Calculated properties

At the r2SCAN meta-GGA level, Ba7FeBi2O2 [I4/mmm] shows a density of 5.735 g/cm³, an average nearest-neighbour interatomic distance of 2.998 Å, a lattice parameter a of 5.374 Å and a ⟨dNN⟩ (Fe site, 12-fold coordination) of 3.840 Å.
At the DFT (PBEsol) level, NpSi3 [No. 123] shows a density of 8.573 g/cm³, an average nearest-neighbour interatomic distance of 2.797 Å, a lattice parameter a of 3.979 Å, a c of 3.931 Å and a ⟨dNN⟩ (Si site, 12-fold coordination) of 2.802 Å.
According to HSE06 hybrid DFT, TlSbF8 [Amm2] has a density of 5.654 g/cm³, an average nearest-neighbour interatomic distance of 1.985 Å, a lattice parameter a of 7.253 Å, a b-axis lattice constant of 6.429 Å, a c of 6.023 Å and a ⟨dNN⟩ (Sb site, 6-fold coordination) of 1.903 Å.
According to r2SCAN meta-GGA, Al6Sb5As [No. 8] has a density of 4.129 g/cm³, an average nearest-neighbour interatomic distance of 2.588 Å, a lattice parameter a of 7.467 Å, a b-axis lattice constant of 12.94 Å, a c of 7.467 Å and an interaxial angle β in the conventional cell of 109.4 deg.
According to r2SCAN meta-GGA, NaSrTiBiO6 [No. 216] has a density of 5.959 g/cm³, an average nearest-neighbour interatomic distance of 2.136 Å, a lattice parameter a of 8.024 Å and a ⟨dNN⟩ (Ti site, 6-fold coordination) of 1.945 Å.
At the r2SCAN meta-GGA level, HfMnCoSn [No. 216] shows a density of 11.48 g/cm³, an average nearest-neighbour interatomic distance of 2.683 Å, a lattice parameter a of 6.195 Å and a ⟨dNN⟩ (Hf site, 8-fold coordination) of 2.683 Å.
At the r2SCAN meta-GGA level, Ti3VC2P2 [No. 187] (P-6m2-type order, 20% pairs of dissimilar atoms) shows a density of 4.791 g/cm³, an average nearest-neighbour interatomic distance of 2.222 Å, a lattice parameter a of 3.153 Å and a c of 22.58 Å.
According to r2SCAN meta-GGA, TaWRuNi5 [Amm2] has a density of 12.88 g/cm³, an average nearest-neighbour interatomic distance of 2.522 Å, a lattice parameter a of 4.214 Å, a b-axis lattice constant of 5.142 Å, a c of 9.034 Å and a ⟨dNN⟩ (Ru site, 12-fold coordination) of 2.593 Å.
At the DFT (PBEsol) level, HgSbP [No. 160] shows a density of 7.922 g/cm³, an average nearest-neighbour interatomic distance of 2.765 Å, a lattice parameter a of 3.751 Å, a c of 18.23 Å and a ⟨dNN⟩ (Sb site, 3-fold coordination) of 2.616 Å.
According to r2SCAN+rVV10, MoSn2Se3Te3 [No. 156] has a density of 6.484 g/cm³, an average nearest-neighbour interatomic distance of 2.752 Å, a lattice parameter a of 3.799 Å, a c of 19.53 Å and a ⟨dNN⟩ (Sn site, 6-fold coordination) of 2.757 Å.
According to HSE06 hybrid DFT, calcite-type gallium orthoborate has a density of 4.962 g/cm³, an average nearest-neighbour interatomic distance of 1.499 Å, a lattice parameter a of 4.575 Å, a c of 14.24 Å and a ⟨dNN⟩ (Ga site, 6-fold coordination) of 1.996 Å. In experiments on GaBO3 (R-3c), a = 4.566, c = 14.176 Å (single crystal, 100 K, single-crystal X-ray diffraction).
At the DFT (PBEsol) level, IrBO3 [R-3c] shows a density of 9.133 g/cm³, an average nearest-neighbour interatomic distance of 1.513 Å, a lattice parameter a of 4.686 Å and a ⟨dNN⟩ (Ir site, 6-fold coordination) of 2.049 Å.
At the r2SCAN meta-GGA level, Ca3Ag3SbP2 [P-6] shows a density of 5.352 g/cm³, an average nearest-neighbour interatomic distance of 2.813 Å, a lattice parameter a of 7.224 Å, a c of 4.308 Å and a ⟨dNN⟩ (Sb site, 9-fold coordination) of 3.043 Å.
At the r2SCAN meta-GGA level, V3Al [Pm-3n] (+1% biaxial strain in the (001) plane) shows a density of 5.453 g/cm³, an average nearest-neighbour interatomic distance of 2.405 Å, a shortest V nearest-neighbour distance of 2.308 Å, a longest V bond length in the first coordination shell of 2.968 Å and a lattice strain perpendicular to the (001) planes of -2.089 %.
At the r2SCAN meta-GGA level, LaMn12 [No. 139] (remark: doubtful) shows a density of 6.250 g/cm³, an average nearest-neighbour interatomic distance of 2.645 Å, a lattice parameter a of 9.071 Å, a c of 5.154 Å and a mean distance between the Mn site and its first-shell neighbors of 2.772 Å.
At the r2SCAN meta-GGA level, B3AlAs4 [No. 38] shows a density of 4.645 g/cm³, an average nearest-neighbour interatomic distance of 2.132 Å, a lattice parameter a of 3.531 Å, a b-axis lattice constant of 7.149 Å, a c of 10.17 Å and a ⟨dNN⟩ (As site, 4-fold coordination) of 2.187 Å.